Formula, Symmetry, Case, Theory, Volume [Å³ per atom], experiment
Y2VAu3, R-3m, -, r2SCAN meta-GGA, 20.8, -
La₂YHf, Pmmm, -, GGA-PBEsol, 29.3, -
Ti₃TaZn₂, P3̄m1, -, PET-MAD-S 1.6 (machine-learned potential), 15.9, -
Hf₃Mo, Immm, -, GGA-PBEsol, 19.7, -
cubic BaZrO₃, -, [001] axis strained uniaxially by -1%, PET-MAD-S 1.6+D3(BJ) (machine-learned potential), 14.6, unstrained BaZrO3 (Pm-3m): volume = 14.73 Å³/atom (diffraction)
NaCaCoH₆, F4̄3m, -, PET-OMat-S+D3(BJ) (machine-learned potential), 9.0, -
AlCo₂Ni, P4/mmm, -, rVV10, 11.6, -
NbPd₂Al, P4/mmm, -, MS-B86bl, 15.0, -